Calculated properties

- Ti2AuN in P63/mmc: r2SCAN electronic density of states at the Fermi level N(E_F) 0.37 per eV per atom
- calcium silver germanide Ca6Ag3Ge5 in Cm, #8: r2SCAN average QTAIM atomic volume of Ca 15.0 Å^3, average QTAIM atomic volume of Ag 25.6 Å^3, average QTAIM atomic volume of Ge 33.0 Å^3
- silver gold antimonide Ag6AuSb in P-1, #2: r2SCAN reflectance at a wavelength of 450 nm 64 %, reflectance at a wavelength of 550 nm 66 %, reflectance at a wavelength of 633 nm 71 %, reflectance at a wavelength of 650 nm 72 %
- Ti3Mn3Ge2Si in P-62m, #189: r2SCAN average spin moment per Mn atom including induced moments 2.54 μ_B
- FeNiGaAl in F-43m: r2SCAN absorptive part of the interband relative permittivity at 3 eV 8.7, absorptive part of the interband relative permittivity at 5 eV 9.6
- Pt3In intermetallic in I4/mmm, #139: r2SCAN V/N 16.2 Å³ per atom; vs experimental value: Pt3In (Pm-3m): volume = 15.86 Å³/atom (diffraction)
- barium calcium sulfide Ba2CaS3 in P-3m1, #164: r2SCAN+rVV10 Pugh's ductility index (B/G) 1.72, P-wave velocity V_P 4.80 km/s, transverse sound velocity 2.75 km/s, average sound velocity 3.05 km/s, Debye temperature (Θ_D) 295 K, minimum lattice thermal conductivity 0.61 W/(m K)
- strontium vanadium oxide SrV2O4 in Pmmn, #59: r2SCAN+U shear modulus μ 57.9 GPa, E-modulus 151 GPa, Poisson's ratio ν 0.30, ρ 4.66 g/cm³, modulus of hydrostatic compression 126 GPa, universal anisotropy factor A_U 1.4
- BaIrAl2 intermetallic in R-3m, #166: r2SCAN EFG V_zz (Ba) -14.1 ×10²¹ V/m², electric field gradient asymmetry η at the barium nucleus 0.00, Ba quadrupolar coupling constant C_Q (absolute value) 80.5 MHz, max. NQR freq. (Ba) 40.3 MHz, EFG V_zz (Al) 4.71 ×10²¹ V/m², electric field gradient asymmetry η at the aluminum nucleus 0.00
- tin bismuth antimonide Sn4BiSb5 in I4/mmm, #139: r2SCAN+rVV10 Bi 6p electron count per atom (filled states) 3.0, normalized first moment of the occupied Bi 6p projected density of states about E_F -3.47 eV, Sb 5s electron count per atom (filled states) 1.7, normalized first moment of the occupied Sb 5s projected density of states about E_F -9.10 eV, Sb 5p electron count per atom (filled states) 3.3, normalized first moment of the occupied Sb 5p projected density of states about E_F -2.85 eV
- C4H13Cl2N5O2 in C2/c: r2SCAN+rVV10 elastic modulus c11 16.2 GPa, elastic modulus c12 7.3 GPa, elastic modulus c13 11.4 GPa, elastic modulus c22 45.1 GPa, elastic modulus c23 19.9 GPa, elastic modulus c33 41.0 GPa
- Cd(OH)F in P212121: r2SCAN closest O–H contact distance 0.98 Å, closest H–F contact distance 1.74 Å, closest Cd–O contact distance 2.24 Å